Calculated properties

HgMgTe2 in I-42d, temperature: 300 / Boltzmann equation in the hybrid HSE06 / average lattice thermal conductivity at 300 K (HSE06): 1.23 W m-1 K-1 / smallest principal value of the HSE06 BTE lattice thermal conductivity tensor at 300 K: 1.21 W m-1 K-1 / max/min LTC anisotropy at 300 K (DFT-HSE06 + BTE): 1.02 / mean ratio of phonon linewidth to phonon frequency at 300 K from the Boltzmann equation with HSE06 force constants: 3.10 % / proportion of lattice thermal conductivity due to interband phonon tunnelling at 300 K (Boltzmann transport, HSE06): 6.00 %
Cu2CaO4 in I4_1/a, temperature: 300, mass of: Ca, mass: 112.4 / Boltzmann equation in the hybrid HSE06, with Ca's mass set to 112.4 / relative coherence contribution to the lattice thermal conductivity at 300 K (BTE, HSE06, mass of one element modified): 2.82 % / HSE06-BTE ratio of four-phonon to total scattering for heat-conducting modes at T = 300 K, with the mass of one atomic species altered: 4.3 % / median mean free path for heat conduction at 300 K from the phonon Boltzmann equation with HSE06 and a modified mass for one element: 66.6 nm / κ_lat(300 K) along the a axis from the BTE with HSE06 force constants and mass substitution on one element: 9.86 W m-1 K-1 / BTE-calculated LTC along the b axis at 300 K using the HSE06 hybrid functional with one element assigned a different mass: 9.86 W m-1 K-1 / lattice thermal conductivity along the c axis at 300 K (BTE, HSE06) with the atomic mass of one element altered: 13.13 W m-1 K-1
TiSc4N4 in I4/m / r2SCAN / shear modulus: 123 GPa / Young's modulus E: 301 GPa
TlBiTe2 in R-3m / HSE06 / computed minimum direct energy gap: 0.76 eV
Sr7Au5 in C2/m / r²SCAN+rVV10 / optical transmission window width above the lowest-energy plasmon: 0.15 eV / width of the hyperbolic energy window: 0.00 eV / C* value in CIELAB colour space: 6 / L* value: 86 / redness (a*): -2 / b*: 6
SnMgAg2Te4 in I-4 / HSE06+D3 / heat of formation: -0.33 eV/atom
GaMgPr in P-62m / PBEsol / mean atomic volume: 23.9 A^3/atom; vs observed: volume 24.39 Å³/atom (diffraction)
TlY4S2 in Cmcm / r2SCAN / computed electronic band gap: 0.00 eV
β-LaSc3(BO3)4 in R32 / HSE06 / computed electronic band gap: 6.39 eV
Ti3Pb2O8 in Cm / r2SCAN / computed electronic band gap: 2.20 eV
Ga2Ca3P4 in C2/c / r²SCAN+rVV10 / mean atomic volume: 22.0 A^3/atom
cubic TaN / r²SCAN+rVV10 / heat of formation: -1.05 eV/atom; vs observed: TaN (phase not stated): formation enthalpy -58.2 kcal/mol, or -1.26 eV/atom (298 K)
TlSbP2S6 in P2_1 / phonons at Γ and the response to a field (r²SCAN+rVV10) / zero-frequency dielectric constant ε(0) given to AMSET: 17.1 / effective PO phonon energy ħω_PO: 18 meV
BeZnSi2P4 in I-42m / HSE06 / magnetic moment per atom: 0.00 Bohr magnetons per atom
DyInO3 in P63cm / r²SCAN+rVV10 / ρ: 7.79 g/cc / E_compound − E_competing phases: 4 meV atom⁻¹
PdVO4 in I41md / HSE06 / computed electronic band gap: 1.55 eV
PbSc3S in Cmcm / r2SCAN / shear modulus: 40 GPa / Young's modulus E: 102 GPa
NaGeN in P6_3mc / r²SCAN+rVV10 / bulk modulus K: 83 GPa
wurtzite MgSe / phonons at Γ and the response to a field (r²SCAN) / zero-frequency dielectric constant ε(0) given to AMSET: 6.7 / effective PO phonon energy ħω_PO: 42 meV
Ta2BaO6 in P-31m / Boltzmann equation in r²SCAN / wave-like tunneling fraction of the lattice thermal conductivity at 300 K from the Boltzmann transport equation with r2SCAN: 8.06 % / r2SCAN Boltzmann-transport lattice thermal conductivity anisotropy (highest/lowest direction) at 300 K: 2.12 / smallest eigenvalue of the κL tensor at 300 K (r2SCAN-BTE): 1.84 W m-1 K-1 / r2SCAN Boltzmann-equation mean phonon linewidth relative to frequency at 300 K: 2.88 % / lattice thermal conductivity (κxx + κyy + κzz)/3 at 300 K (r2SCAN, BTE): 3.22 W m-1 K-1 / average lattice thermal conductivity at 300 K for a grain size of 20 nm (r2SCAN): 2.01 W m-1 K-1
KCaSiO4H in P2_1, gap: HSE06, wavelength: 589, thickness: 500 / r²SCAN with spin-orbit coupling, by independent particles and with the shift to HSE06's gap, where absorption reaches 1 per μm (remark: 0.88 eV above the gap) / absorption onset (α = 1 μm⁻¹) with SOC: 7.00 eV
Sc2AsSe in C2/m, spin-orbit: if heavy / phonons alone in r²SCAN, at 300 K / phonon-limited electrical resistivity at 300 K (r2SCAN, including any spin-orbit correction): 19.72 uOhm cm / r2SCAN electron mean free path at 300 K, including any spin-orbit correction: 8.3 nm
TiNaCsO3 in Cmcm / r²SCAN+rVV10 / aa component of the lattice thermal conductivity tensor at 300 K (BTE with r2SCAN force constants): 5.01 W m-1 K-1 / component of the lattice thermal conductivity tensor along b at 300 K (DFT-r2SCAN, BTE): 2.57 W m-1 K-1 / r2SCAN BTE lattice thermal conductivity along c at 300 K: 8.33 W m-1 K-1 / phonon MFP at 50% of cumulative κL at 300 K from the Boltzmann transport equation with r2SCAN: 16.9 nm / mean κ_lat at 300 K with no phonon–isotope scattering (r2SCAN phonon BTE): 5.32 W m-1 K-1 / r2SCAN BTE 4ph share of heat-carrying phonon scattering at T = 300 K: 11.0 %
LuO(OH) in P21/m / HSE06 (remark: without LO-TO splitting) / highest Γ-point phonon frequency: 3880 cm⁻¹